First-principles data

Crystal; Space group; System; Functional; Result; expt.
tetragonal InMg2N4P; I-42m; -; r2SCAN+rVV10; "mass density 4.41 g/cm³; E_compound − E_competing phases 46 meV/atom; crystal binding energy relative to isolated atoms 4.50 eV per atom"; -
monoclinic Bi3GdO6; C2/c; -; HSE06 hybrid DFT; theoretical lowest direct bandgap 3.85 eV; -
rhombohedral Al3C3Dy; R3m; -; r2SCAN+rVV10; volume 12.5 Å³/atom; -
Co3Ni2BeGe3; P63/mcm; -; r2SCAN meta-GGA; "shear modulus G 54 GPa; Young's modulus of elasticity 148 GPa"; -
YScO3; R3c; -; HSE06 hybrid DFT; E_f -3.69 eV per atom; -
tetragonal Al10MgMo5Zn4 (120); I4/m; -; r2SCAN meta-GGA; surface energy 2.07 J m-2; -
orthorhombic AsCs5F2S4; Amm2; -; HSEsol; theoretical electronic band gap 3.21 eV; -
double perovskite Ba2ScTaO6; Fm-3m; -; r2SCAN meta-GGA; "mass density 7.09 g/cm³; E_compound − E_competing phases -103 meV/atom; crystal binding energy relative to isolated atoms 6.81 eV per atom"; -
cubic Ag3Al4O12Tl; Im-3; neutral O-site vacancy; r2SCAN meta-GGA; total magnetic moment difference (cell with one vacancy minus perfect cell) 0.00 μ_B; -
tetragonal AlLiO2; I-42d; -; r2SCAN+U; volume 10.1 Å³/atom; AlLiO2 (P41212): volume 10.52 Å³/atom (diffraction)
monoclinic CaLa4O6; C2/m; -; r2SCAN meta-GGA; "shear modulus G 46 GPa; Young's modulus of elasticity 120 GPa"; -
tetragonal CdGeIn2P4; I-42m; -; r2SCAN+rVV10; volume 23.8 Å³/atom; -
rhombohedral O6Pb3Sn; R3; -; G0W0 with spin-orbit coupling; theoretical electronic band gap 1.82 eV; -
rhombohedral F12MnV2; R-3; -; r2SCAN+U+rVV10; bulk modulus K 23 GPa; -
orthorhombic Ba2In2O5; Ama2; element: O, temperature: 1200, vacancies: 2; PET-MAD corrected by r2SCAN+U, by classical dynamics; "log₁₀ D_tr of O (or upper bound) at 1200 K for a vacancy fraction of 2% on its sublattice (classical MD, DFT-corrected potential) -6.08 cm²/s; base-10 logarithm of the partial ionic conductivity of oxygen at 1200 K with 2% of O sites unoccupied (value or upper bound) -0.61 log₁₀ of S/cm; E_a for O diffusion (2% O-site vacancies, DFT-corrected MLIP-MD) 0.70 eV"; -
monoclinic CaCuGaLaO5; Cm; -; HSE06 hybrid DFT; theoretical electronic band gap 3.12 eV; -